First-principles data

Compound & Symmetry & System & Functional & Remark & Result & expt. \\
\hline
gallium phosphate (GaPO4) & I-4, No. 82 & - & GW (G0W0 from PBE) & - & calculated band gap Eg 7.90 eV & GaPO4 (P3121): band gap = 7.1 eV \\
CaCd2As2 & P-3m1 & - & PBEsol & - & cell volume per atom 23.4 Å3/atom & volume = 23.99 Å³/atom (diffraction) \\
MgGa2GeN4 & I-4, No. 82 & +3% equibiaxial strain in (110), other strain components zero & PBE+D3(BJ) & - & calculated band gap Eg 1.46 eV & - \\
ZnCd5Te6 & P31m, No. 157 & -1% (0001) biaxial strain & HSEsol & - & calculated direct band gap 1.428 eV & - \\
WMo2 & P-3m1 & on the lattice of NbMo2 & PBE & - & DOS near EF (about ±0.2 eV) 0.574 states/eV per atom & - \\
WO3 & P4/nmm & - & r2SCAN & - & total-energy difference E − E_Pbca 6.66 meV atom⁻¹ & - \\
Hf2ZrS5Se & P3m1, No. 156 & -1.5% (0001) biaxial strain & PBE+D3(BJ) & - & cell volume per atom 21.5 Å3/atom & - \\
Ga2Al3P5 & Imm2, No. 44 & - & LDA & doubtful: it includes the strain energy of another functional's geometry & formation enthalpy -0.52 eV atom⁻¹ & - \\
HfTiCSi & Pmn21 & +1.2% biaxial strain in the (001) plane & PET-OMAD-S (machine-learned potential) & - & cell volume per atom 13.4 Å3/atom & - \\
Fe2Pt3Ni3 & P4mm, No. 99 & - & SevenNet-l3i5 (machine-learned potential) & - & formation enthalpy -0.13 eV atom⁻¹ & - \\
InGaS2 & P-6m2, No. 187 & +4.5% (0001) biaxial strain & r2SCAN+rVV10 & - & E_strain 32.49 meV atom⁻¹; ⟨σ∥⟩ (tension positive) 4.584 GPa & - \\
Sn2ZrTiO6 & P4/mmm, No. 123 & - & PBEsol & - & a 4.040 Å; lattice parameter c 7.992 Å; volumetric mass density 6.016 g cm⁻³; nearest-neighbor distance averaged over all atoms 2.129 Å & - \\
Ca2FeO3F & P4/nmm, No. 129 & - & PBE+U & - & largest atomic spin magnetic moment 4.170 μB & - \\
LiPdCoF6 & P4_2nm, No. 102 & - & PBE+U & - & largest atomic spin magnetic moment 2.800 μB & - \\
KLaZr2O6 & P4/mmm, No. 123 & - & HSE06@PBE & - & calculated direct band gap 5.137 eV & - \\
SnHf3Se8 & P-4, No. 81 & - & PBEsol & - & calculated direct band gap 1.517 eV & - \\
CdZnSe2 & P3m1, No. 156 & - & SevenNet-l3i5+D3(BJ) (machine-learned potential) & - & incompressibility 54 GPa & - \\
BaSrTi2O6 & Fm-3m & - & PW91 & doubtful: it includes the strain energy of another functional's geometry & formation enthalpy -3.40 eV atom⁻¹ & - \\
Au5Pd3Sn8 & P-3m1, No. 164 & +1.5% (0001) biaxial strain & r2SCAN & - & cell volume per atom 22.1 Å3/atom & - \\
In3Al3PAs5 & P3m1, No. 156 & +1.5% (0001) biaxial strain & LDA & - & lattice strain perpendicular to the (0001) planes -0.851 % & - \\
ZrSiC2 & P3m1 & -1% biaxial strain in the (0001) plane & PBEsol & - & E_strain 2.791 meV atom⁻¹; ⟨σ∥⟩ (tension positive) -3.277 GPa & - \\
Li2TaOF5 & P3_1, No. 144 & - & PBE & - & hole conductivity effective mass (directional harmonic mean) 3.335 mₑ & - \\
Ba2Na2CS & P-6m2 & - & PET-MAD-S 1.6 (machine-learned potential) & without LO-TO splitting & highest-frequency Γ mode without LO–TO splitting 286 cm⁻¹ & - \\
lanthanum tristannide (LaSn3) & Pm-3m, No. 221 & in the LaPb3 lattice & PBE & - & softest optical mode frequency at q = 0 (negative if unstable) 38.17 cm⁻¹ & - \\
GeSc2SeTe3 & Imm2 & -0.75% biaxial strain in the (100) plane & PET-OMat-S (machine-learned potential) & - & cell volume per atom 28.1 Å3/atom & - \\
Sn3Ge5 & P3m1, No. 156 & - & GFN1-xTB (tight binding) & - & cell volume per atom 27.4 Å3/atom & - \\
Pb4Ge2Se4TeS & Amm2 & - & MACE-MPA-0 (machine-learned potential) & - & cell volume per atom 29.0 Å3/atom & - \\
LiH2OBr & Cmcm, No. 63 & - & PBE+D3 & - & calculated band gap Eg 4.64 eV & - \\
Zn3InAlO6 & R3m & +1% biaxial strain in the (0001) plane & PBE & - & cell volume per atom 12.1 Å3/atom & - \\
SrSc2ZrO6 & P2_1/c, No. 14 & - & PBEsol & - & formation enthalpy -3.29 eV atom⁻¹ & - \\
Hg3SeTe2 & C222_1, No. 20 & - & WC & - & ΔE vs. I-4m2 order -2.634 meV atom⁻¹ & - \\
PbFe2TiO6 & R3, No. 146 & in the BaFe2TiO6 lattice & TPSS & - & magnetic moment per atom 0.00 μ_B/atom & - \\